Q: What does DFT-PBEsol give for Zr₂HfCN₂ [Imm2]?
A: The average volume per atom is 12.0 A^3/atom.

Task: estimate the PBE+D4 result for Bi2Sb2Se3Te3 [Pm].
Answer: bulk modulus K 39 GPa

Q: What does DFT-PBE give for the neutral point defect Bi_K in α-NaFeO2-type potassium bismuth disulfide (28-atom supercell) (remark: doubtful)?
A: The total spin moment per cell is 0.249 Bohr magnetons and the largest single-site spin moment (m_max) is 0.021 Bohr magnetons.

Q: What does hybrid DFT (HSE06) give for a (11-20) film of magnesium silicon arsenide (MgSiAs₂) (thickness t ≈ 10 Å (ordered-cell indices), Bi substitution at the outermost As sites)?
A: The electron affinity (EA) is 4.04 eV.

Q: What does SevenNet-0+D3(BJ) (machine-learned potential) give for PtRb₃O₂ [P4₂/mnm]?
A: The bulk modulus K is 27 GPa.

Task: estimate the rev-vdW-DF2 result for orthorhombic GeS [Pnma].
Answer: average volume per atom 20.8 A^3/atom
When GeS (Pnma) is measured, the volume is 20.48 Å³/atom (diffraction).

Task: estimate the DFT-PBEsol result for W₂ZrHfN₄O₄ [Cm].
Answer: mean Zr–neighbor distance (6 nearest neighbors) 2.164 Å and mean Hf–neighbor distance (6 nearest neighbors) 2.146 Å

Q: What does PET-OMat-S (machine-learned potential) give for Ni₃Ir(112̄0) [R3̄m] (film thickness 6.5 Å)?
A: The surface energy γ is 2.36 J m-2.

Task: estimate the DFT (r2SCAN) result for VLaLiO₄ [P4/nmm] (remark: doubtful).
Answer: density of electronic states g(E) within roughly 0.4 eV on either side of the Fermi level 0.270 states/eV per atom and spin polarisation of the electronic states near the Fermi level 99.74 %

Task: estimate the r2SCAN+rVV10 result for Pt₂GeSi(100) [Pmma] (film thickness 4.9 Å).
Answer: density of electronic states g(E) within roughly 0.2 eV on either side of the Fermi level 0.149 states/eV per atom

Task: estimate the PBE+D3 result for a sheet of Bi₂SSeTe [R3m] (1 monolayer) (remark: doubtful: it includes the strain energy of another functional's geometry).
Answer: E_f -0.30 eV/atom

Task: estimate the HSE06@PBE result for Zn₂AsI(112̄0) [P3m1] (film thickness 8.3 Å).
Answer: calculated bandgap 2.42 eV

Task: estimate the DFT (r2SCAN) result for NiCoFe [C2/m].
Answer: magnetization M 1.67 μ_B/atom
Measurements on Fe0.333Co0.333Ni0.333 (alloy, Fm-3m) find a saturation moment per atom of 1.702 μB (5 K, SQUID magnetometry).

Task: estimate the PBE+D3(BJ) result for Bi₂Ca₄O [I4/mmm].
Answer: calculated bandgap 0.76 eV

Task: estimate the DFT-PBE result for GeSn₂SiO₈ [Pmmm].
Answer: mean Sn–neighbor distance (6 nearest neighbors) 2.066 Å

Task: estimate the DFT (r2SCAN) result for Zr2InC [P63/mmc] (under -3% of biaxial strain in the (0001) plane (on the ordered crystal's own axes)).
Answer: density of electronic states g(E) within roughly 0.4 eV on either side of the Fermi level 0.334 states/eV per atom

Q: What does DFT-PBEsol give for the neutral point defect V_Nb in Al₆NbTa [Cmmm] (-0.75% biaxial strain in the (010) plane ({001} in the parent tetragonal cell), 32-atom supercell)?
A: The density of electronic states g(E) within roughly 0.4 eV on either side of the Fermi level is 0.249 states/eV per atom.

Task: estimate the DFT-PBE result for the neutral point defect V_Zn (site 3 of 3) in ZnCdO₂ [Cm] (36-atom supercell) (remark: doubtful: the moment doesn't fit the electron count, so bands are partly filled on this k-mesh).
Answer: total spin moment per cell 1.744 Bohr magnetons and largest single-site spin moment (m_max) 0.231 Bohr magnetons

Q: What does PET-OMat-S (machine-learned potential) give for NaCl-type scandium monoantimonide(001) (film thickness 14.7 Å)?
A: The surface energy γ is 0.51 J m-2.

Task: estimate the DFT (r2SCAN) result for the (010) surface of InAl2Sb3 [Imm2] (6.7 Å film).
Answer: electron affinity (EA) 4.77 eV

Q: What does DFT-PBE give for 2H-aluminium nitride(101̄0) (film thickness 5.4 Å)?
A: The electron affinity (EA) is 3.12 eV.
In experiments on AlN (wurtzite, P63mc), the electron affinity is 1.9 eV (298 K).

Q: What does DFT-PBE give for the point defect As_Si (site 3 of 5) in W₄GeSi₇ [Amm2] (1 out of 14)?
A: The ΔE_sub is 1.14 eV.

Q: What does DFT-PBEsol give for 4H-germanium(101̄0) [P6₃/mmc] (d_slab = 10.4 Å, hydrogen termination)?
A: The ionization energy is 4.33 eV.

Task: estimate the DFT-PBEsol result for ThRh2 [P63/mmc].
Answer: density of electronic states g(E) within roughly 0.2 eV on either side of the Fermi level 0.262 states/eV per atom

Task: estimate the PW91 result for the (101̄0) face of palladium monoselenide (PdSe) [P6₃/mmc] (film thickness 9.9 Å) (remark: doubtful: it includes the strain energy of another functional's geometry).
Answer: surface energy γ 0.46 J m-2

Q: What does DFT (r2SCAN) give for Zr3Al [Pm-3m]?
A: The density of electronic states g(E) within roughly 0.2 eV on either side of the Fermi level is 0.686 states/eV per atom and the average v_F is 3.223 10⁵ m/s.

Q: What does DFT-PBEsol give for the point defect P_As (site 5 of 6) in AlIn₅As₆ [Cm] (1 out of 18)?
A: The a-axis length is 14.09 Å, the unit-cell parameter b is 4.240 Å, the unit-cell parameter c is 12.02 Å, the mean dopant-site bond length (CN = 4) is 2.511 Å and the volumetric strain based on volume per atom is -0.613 %.

Task: estimate the DFT (LDA) result for Zr₂GeSi₃N₈ [C2/m].
Answer: average volume per atom 10.3 A^3/atom

Q: What does DFT (r2SCAN) give for Ga₂Sc₃N₅(100) [C2/m] (film thickness 9.0 Å)?
A: The ionization energy is 4.41 eV.

Task: estimate the DFT-PBEsol result for PbGeSSe(010) [Pmn2₁] (film thickness 11.5 Å).
Answer: ⟨d_NN⟩ 2.615 Å, film thickness t from the outermost nuclear positions 8.515 Å and minimum distance between any two atoms 2.465 Å

Q: What does PET-MAD-S 1.6 (machine-learned potential) give for GaIn₂Sb₃(010) [Imm2] (film thickness 6.8 Å)?
A: The surface energy γ is 0.51 J m-2.

Q: What does DFT-PBE give for NiPtSi₂(010) [Pmc2₁] (film thickness 11.7 Å)?
A: The density of electronic states g(E) within roughly 0.2 eV on either side of the Fermi level is 0.506 states/eV per atom.